Simulation summary

Task: estimate the hybrid DFT (HSE06) result for ordered Cd0.2Hg0.6Mg0.2Se [Imm2].
Answer: calculated E_g^dir 0.773 eV and median optical transition energy E_med 4.572 eV

Task: estimate the WC result for Ba4P2S [Fd-3m].
Answer: calculated E_g^dir 1.047 eV

Task: estimate the DD-r2SCANH result for 3R-GaSe (+1.6% [1-100] uniaxial strain).
Answer: calculated E_g^dir 1.942 eV
In the lab, unstrained GaSe (R3m) shows a band gap of 2.0 eV.

Q: What does HSE06+D3 give for SiF4 [I-43m]?
A: The calculated E_g^dir is 10.85 eV, the arithmetic mean of the Voigt and Reuss shear moduli is 3.70 GPa, the VRH Young's modulus is 9.67 GPa, the stiffness matrix element C11 is 9.89 GPa, the stiffness matrix element C12 is 7.50 GPa and the stiffness matrix element C44 is 7.52 GPa.